How well do first-principles methods describe LiMo2O5(AsO4) (Pmmn)?

Volume
- measured: 14.20 Å³/atom (298 K, diffraction)
- calculated, r2SCANh: 14.05 Å³/atom
- calculated, DFT-r2SCAN: 14.17 Å³/atom